DFT results

Compound	Symmetry	Case	experiment	Method	Remark	Highest optical phonon frequency at Γ [cm^-1]
trigonal intermetallic Ag3RhCo6	P3m1	-	-	MACE-MPA-0 (machine-learned potential)	without LO-TO splitting	235
thiourea (CH4N2S)	Pnma	under 4.5 GPa pressure	CH4N2S (Pnma) at ambient pressure: highest zone-centre phonon = 3377 cm⁻¹ (powder, FTIR transmission)	PET-OMAD-S+D3(BJ) (machine-learned potential)	without LO-TO splitting	3367
orthorhombic CO2 (carbon dioxide)	Pbcn	under 4 GPa pressure	CO2 (alpha-CO2 (cubic), Pa-3): highest zone-centre phonon = 2344 cm⁻¹ (film, 65 K, infrared transmission spectroscopy)	SevenNet-0+D3(BJ) (machine-learned potential)	without LO-TO splitting	2430
SrSnCuSe3	P21/m	-	-	PET-OMat-S (machine-learned potential)	without LO-TO splitting	180
tetragonal intermetallic PtPd2In	P4/mmm	-	-	optB88-vdW	without LO-TO splitting	182
hexagonal yttrium tin carbide (Y2SnC)	P6_3/mmc	-	-	PET-OMat-S (machine-learned potential)	without LO-TO splitting	460
MgP2	Cmce	-	-	SevenNet-l3i5 (machine-learned potential)	without LO-TO splitting	445
rhombohedral hafnium ruthenium antimonide (Hf3Ru4Sb)	R-3m	-	-	SevenNet-0 (machine-learned potential)	without LO-TO splitting	160
tetragonal intermetallic Ni12AlBi3	P4/mmm	-	-	DFT (PBEsol)	without LO-TO splitting	340
NaBeAs	P63/mmc	-	-	DFT (r2SCAN)	without LO-TO splitting	582
trigonal ordered Cd0.875Zn0.125S0.75Se0.25	P3m1	-	-	SevenNet-0 (machine-learned potential)	without LO-TO splitting	281
hexagonal ordered AlTe0.5Se0.5	P6_3mc	-	-	r2SCAN+D3(BJ)	without LO-TO splitting	451
tetragonal intermetallic Nb4MoIr3	I4/mmm	-	-	PET-OMat-S (machine-learned potential)	without LO-TO splitting	252
orthorhombic ordered AsSbSe1.5Te1.5	Imm2	-	-	PET-OMat-S (machine-learned potential)	without LO-TO splitting	176
rhombohedral ordered ZnS0.5Te0.5	R3m	-	-	Stillinger-Weber (force field)	without LO-TO splitting	419
Hf3Cu	P4/mmm	-	-	SevenNet-0 (machine-learned potential)	without LO-TO splitting	133
orthorhombic intermetallic NbMoRuIr5	Pmm2	-	-	PET-OMAD-S (machine-learned potential)	without LO-TO splitting	241
valentinite (antimony trioxide)	-	-	highest zone-centre phonon = 683.3 cm⁻¹ (powder, Raman)	DFT (PBEsol)	without LO-TO splitting	660
tetragonal MgRb2Cl2Br2	I4/mmm	-	-	DFT (r2SCAN)	without LO-TO splitting	257
triclinic C11H15CuCl2N2O2	P1	under 4 GPa pressure	-	PET-MAD-S 1.6+D3(BJ) (machine-learned potential)	without LO-TO splitting	3466
monoclinic zirconium titanium germanide (Zr2Ti2Ge3)	C2/m	-	-	PET-OMat-S (machine-learned potential)	without LO-TO splitting	302
orthorhombic Cl (chlorine)	Cmce	under 6 GPa pressure	Cl (Cmce) at ambient pressure: highest zone-centre phonon = 539 cm⁻¹ (Raman spectroscopy)	r2SCAN+D3(BJ)	without LO-TO splitting	493
orthorhombic ordered Ag3OCl0.5Br0.5	Cmmm	-	-	WC	without LO-TO splitting	418
LaLuAl2O6	R32	-	-	SevenNet-l3i5 (machine-learned potential)	without LO-TO splitting	725
Ru7Ga3	C2/m	-	-	DFT (PBEsol)	without LO-TO splitting	266
rhombohedral nickel aluminum fluoride (NiAlF6)	R-3	-	-	PET-OMat-S (machine-learned potential)	without LO-TO splitting	650
rhombohedral ZnKN3O6	R3	-	-	DFT (PBEsol)	without LO-TO splitting	1422
CsIO3	R3m	-	-	PET-OMat-S (machine-learned potential)	without LO-TO splitting	738
rhombohedral LiInO2 (lithium indium oxide)	R-3m	-	-	optPBE-vdW	without LO-TO splitting	803
cubic titanium thallium oxide (Ti6Tl2O)	Fm-3m	-	-	SevenNet-0 (machine-learned potential)	without LO-TO splitting	395
Mg2DyIn3	Cmmm	-	-	MACE-MPA-0 (machine-learned potential)	without LO-TO splitting	204
tetragonal intermetallic CaLiGa3	I-4m2	-	-	PET-MAD-S 1.6 (machine-learned potential)	without LO-TO splitting	369